First-principles data

compound; symmetry; method; incompressibility [GPa]; observed
CeRhAs; Pnma; revPBE; 98; bulk modulus = 70 GPa (250 K, synchrotron powder XRD in a diamond anvil cell to 2.5 GPa)
cubic CsPbCl3; Pm-3m; B3LYP; 21; bulk modulus = 20.5 GPa (cubic perovskite, single crystal, 323 K, adiabatic, Hill average from single-crystal elastic constants, ultrasonic pulse)
cubic ZrW2O8; P2_13; PBE+U; 92; bulk modulus = 75.5 GPa (alpha, cubic, single crystal, 300 K, pulse-echo ultrasound)
BaMgF4; Cmc2_1; AM05, Reuss's bound, as under hydrostatic pressure; 55; bulk modulus = 60.65 GPa (orthorhombic, 293 K, adiabatic, Hill average of measured single-crystal constants, ultrasonic pulse)
argutite (GeO2); -; PBE0, Reuss's bound, as under hydrostatic pressure; 247; bulk modulus = 257.6 GPa (rutile, ultrasonics)
calcite CaCO3; -; r2SCANh, Reuss's bound, as under hydrostatic pressure; 80; bulk modulus = 76.8 GPa (calcite)
CrOCl; Pmmn; optB86b-vdW; 44; bulk modulus = 29 GPa (orthorhombic FeOCl-type layered ambient phase, single crystal, single-crystal x-ray diffraction in diamond anvil cell)
perovskite NaMnF3; -; r2SCANh; 69; -
LaPO4; P21/c; revPBE, Reuss's bound, as under hydrostatic pressure; 85; bulk modulus = 117 GPa (polycrystal)
Bi2ZnB2O7; Pba2; vdW-DF-cx; 104; -
beta-LiGaO2; -; r2SCAN0; 100; -
sylvanite (AgAuTe4); -; r2SCANh, Reuss's bound, as under hydrostatic pressure; 30; bulk modulus = 41.1 GPa (low-pressure monoclinic P2/c, single crystal, 300 K, high-pressure XRD)